Simulation summary

Task: estimate the rev-vdW-DF2 on r²SCAN+rVV10 geometries result for one N2 molecule in Si42C10O64 model of amorphous silicon oxycarbide containing 9 at.% carbon and no hydrogen (guest in the most stable position of one cell, its centre 3.45 Å from the nearest atom of the empty glass, nearest guest–host pair N–O at 3.27 Å) (remark: not checked against measurements; the glass is a bond-switching model; for the intact gas, which may also react with the glass).
Answer: solution energy (from the free gas, negative if bound) -0.32 eV

Task: estimate the ωB97X-D3(BJ) result for gaseous TaH4⁺ (singlet, cation of: tantalum tetrahydride).
Answer: Hirshfeld charge on the Ta atom 1.16 e and Hirshfeld charge on each H atom -0.04 e

Q: What does ωB97M-V//ωB97X-D3(BJ) give for the gas-phase dissociation AlH2(NMe3)⁺ → AlH(NMe3)⁺ + H (remark: not checked against measurements)?
A: The dissociation energy at 0 K is 3.59 eV.

Task: estimate the r2SCAN result for the Ti-B pair (Ti on Al's site and interstitial B) in Al [#225] (108-atom host supercell) (remark: not checked against measurements; the interaction reaches far, so further shells and periodic images may matter; only an order of magnitude, with no vibrational entropy).
Answer: log10 of the equilibrium pairing constant (the pairs' concentration over the product of the lone atoms', all per host atom, in dilute solution at 100 °C) 5.0 and log10 of the equilibrium pairing constant (the pairs' concentration over the product of the lone atoms', all per host atom, in dilute solution at 400 °C) 3.2

Task: estimate the CCSD(T)//ωB97X-D3(BJ) result for the gas-phase dissociative ionization e⁻ + SOF3 → SOF2⁺ + F + 2 e⁻ (remark: not checked against measurements).
Answer: thermochemical threshold energy at 0 K 13.04 eV

Task: estimate the optB88-vdW//PBE0-D3(BJ) result for the gas-phase reaction SiH4 → SiH2 + H2 (remark: the same calculation in ωB97M-V missed its lab check).
Answer: reaction enthalpy at 298 K 228.7 kJ/mol

Task: estimate the optB88-vdW//rev-vdW-DF2 result for Ti(N(CH3)2)2Cl2 adsorbed on N/Ti-terminated TiN(100) (remark: the same calculation in rev-vdW-DF2 missed its lab check).
Answer: adsorption energy (negative if bound) -3.62 eV and formation energy (against Ti(s), CH4(g), NH3(g), HCl(g) and H2(g)) -3.88 eV

Task: estimate the HSE06-D3(BJ)//r²SCAN+rVV10 result for the reaction H2Se(g) → SeH* + H* (dissociative adsorption) at two bonded surface atoms (bare Ge and bare Ge) on otherwise H-covered Ge(110) (1.36 nm² cell) (remark: not checked against measurements).
Answer: adsorption energy before reaction (negative if bound) -0.86 eV and reaction energy (from the separated reactants to the product) -2.16 eV

Q: What does HSE06 give for F on O's site next to a vacancy of Al in alpha-Al2O3 [R-3c] (charge 0, spin 1, about C1 symmetry, nucleus: O with 4 Al at 1.86 to 2.07 Å, 2.28 Å from the atom with the most spin)?
A: The net p spin on the atom (in its PAW sphere) is 0.124 electrons.

Task: estimate the ωB97X-D3(BJ) result for gaseous GeCl2(PMe3) (name: dichloro(trimethylphosphine)germanium).
Answer: zero-point energy 3.213 eV

Q: What does B2GP-PLYP-D3(BJ)//ωB97X-D3(BJ) give for dissociative electron ionisation of an isolated MnI(CO)5 molecule giving neutral Mn(CO)5, I⁺ and 2 outgoing electrons (remark: not checked against measurements; includes a large, rough spin-orbit shift)?
A: The thermochemical threshold energy at 0 K is 12.03 eV.

Q: What does r2SCAN give for an O atom (bonded to 1 Ga and 3 Zn; 3.46 Å from the defect) at interstitial H (charge -1; as a hydroxyl; nearest metals Ga at 2.3 Å, Zn at 2.3 Å, Zn at 2.4 Å, Zn at 2.6 Å and Zn at 2.7 Å) in amorphous Ga-Zn-O with Ga:Zn = 1:2 (remark: not checked against measurements; a learned potential made the glass; metals trap two of the electrons, and in HSE06 such forms are almost never as stable as charge +1; includes a lasting rearrangement of the glass; without the cell's charged background, about 0.2 eV higher per unit of positive charge; with the core hole its sign may differ)?
A: The initial-state O 1s binding-energy shift (relative to its element's mean in the defect-free film) is -0.35 eV and the initial-state O 1s binding-energy shift (relative to the same atom without the defect) is -0.21 eV.

Q: What does rev-vdW-DF2//r²SCAN+rVV10 give for F2 adsorbed on the (0001) face of β-Si3N4 carrying 6.0 × 10¹⁴ cm⁻² OH and 6.0 × 10¹⁴ cm⁻² NH (molecularly adsorbed at 0.67 per nm²) (remark: not checked against measurements; the surface is metastable, as it has a lower form; at best metastable, as a reacted form is lower in r2SCAN+rVV10)?
A: The adsorption energy (negative if bound) is -0.17 eV.

Q: What does scalar-relativistic PBE0 give for a free pair of neutral potassium and scandium atoms (spin treatment: unrestricted, state: lowest found) (remark: unlike r2SCAN's)?
A: The net number of unpaired spins (0.25 Å apart) is 0.00.

Q: What does r²SCAN+rVV10//rev-vdW-DF2 give for the IrSi(201) surface [#62] (outer planes as cut: IrSi/IrSi/Ir/Si at depths of 0.0/1.0/1.2/1.6 Å, axes: 5.6 × 3.3 × 6.3 Å) (remark: not checked against measurements)?
A: The work function is 5.04 eV.
Measurements on IrSi (Pnma) find a work function of 5.08 eV (photoemission in UHV).

Task: estimate the r²SCAN+rVV10 result for (Ca, Ti)-codoped w-Al0.67Sc0.33N with Ca on 2.08% and Ti on 2.08% of cation sites (fully relaxed, single Al30Sc16TiCaN48 SQS).
Answer: density 3.398 g/cm³, effective polar phonon frequency (perpendicular to c) 604 cm-1 and effective polar phonon frequency (along c) 483 cm-1

Q: What does HSE06 give for Ca2GePd3 [#166] (remark: not checked against measurements)?
A: The product ρλ of resistivity and mean free path (constant mean free path, along a) is 34.6 ×10⁻¹⁶ Ω m², the product ρλ of resistivity and mean free path (constant mean free path, along c) is 17.9 ×10⁻¹⁶ Ω m² and the product ρλ of resistivity and mean free path (constant mean free path, averaged over directions) is 26.4 ×10⁻¹⁶ Ω m².

Task: estimate the r2SCAN result for an O atom (bonded to 3 In; 3.48 Å from the defect) at an O vacancy (charge +2; the missing O was bonded to 2 In, 1 Ga and 1 Zn; nearest metals Ga at 2.1 Å, In at 2.4 Å, In at 2.5 Å, Zn at 2.7 Å and In at 3.0 Å) in non-crystalline In–Ga–Zn oxide with [In]:[Ga]:[Zn] = 4:2:3 (remark: not checked against measurements; a learned potential made the glass; without the cell's charged background, about 0.2 eV higher per unit of positive charge; with the core hole its sign may differ).
Answer: initial-state O 1s binding-energy shift (relative to its element's mean in the defect-free film) 0.14 eV and initial-state O 1s binding-energy shift (relative to the same atom without the defect) 0.24 eV

Q: What does optB88-vdW//r²SCAN+rVV10 give for the reaction O-H* + MoO2Cl2 → O-MoO2Cl* + HCl at a full inhibitor layer of bis(dimethylamino)dimethylsilane (bound by SiMe2(NMe2)2 + H* → SiC4H12N* + C2H7N; 3.1 per nm²), less one molecule per cell, on amorphous Ta2O5 surface with an OH density of 4.7 nm⁻² (1.27 nm² supercell) (remark: not checked against measurements; one patch of a glass that a learned potential made; the slab has a lower form)?
A: The transition-state energy (relative to the separated reactants) is -0.15 eV, the activation barrier (from the adsorbed state) is 0.42 eV, the shift of the transition-state energy by the inhibitor (inhibited less uninhibited surface, each at its best site) is 1.10 eV, the reaction energy (from the separated reactants to the adsorbed products) is -0.64 eV and the reaction energy (from the separated reactants to the separated products) is -0.33 eV.

Q: What does binary-encounter-Bethe (BEB) theory on Hartree-Fock orbitals with an ωB97M-V threshold give for gaseous Cu(acac)(SMe2) (name: (acetylacetonato)(dimethyl sulfide)copper) (remark: not checked against measurements; its ionization threshold is unsure; Hartree-Fock's electronic state may differ from DFT's)?
A: The total electron-impact ionization cross section at 8 eV is 0.174 Å², the total electron-impact ionization cross section at 10 eV is 0.697 Å², the total electron-impact ionization cross section at 12 eV is 1.40 Å², the total electron-impact ionization cross section at 15 eV is 2.97 Å², the total electron-impact ionization cross section at 20 eV is 7.50 Å² and the total electron-impact ionization cross section at 30 eV is 15.1 Å².

Q: What does B2GP-PLYP-D3(BJ)//ωB97X-D3(BJ) give for the gas-phase dissociative electron attachment e⁻ + Ge(O)H2 → Ge(O)H + H⁻ (remark: not checked against measurements)?
A: The thermochemical threshold energy at 0 K is 2.48 eV.

Task: estimate the r2SCAN result for Si on Al's site next to a vacancy of N in wurtzite AlN [P63mc] (charge 0) (remark: the vacancy's electrons may be shared out unevenly).
Answer: Bader charge of Al (one atom 2.2 Å from the defect's centre) 2.16 e, Bader charge of N (mean over 2 atoms 2.3 Å from the defect's centre) -2.38 e, Bader charge of N (one atom 2.4 Å from the defect's centre) -2.39 e, Bader charge of Al (one atom 2.4 Å from the defect's centre, the lower in value of 2 sorts there) 1.68 e, Bader charge of Al (one atom 2.4 Å from the defect's centre, the higher in value of 2 sorts there) 1.75 e and Bader charge of N (mean over 2 atoms 3.1 Å from the defect's centre) -2.39 e

Task: estimate the r²SCAN+rVV10 result for a free-standing (211) film of 2 cation layers cut from antipolar orthorhombic (Pbca) ZrO2 (indexed on a 10.1 × 5.3 × 5.1 Å cell, bare) (remark: not checked against measurements; it may have no barrier to the lower form; only metastable).
Answer: effective coordination number in cation layer 1 (counted from the surface, mean of both faces) 5.6

Task: estimate the r2SCAN result for CSi [#216] (fully relaxed (111)[1-10] shear deformation) (remark: this method missed its lab check).
Answer: ideal shear strength (first peak of the true stress) 35.7 GPa and ratio of the ideal strength to the shear modulus 0.214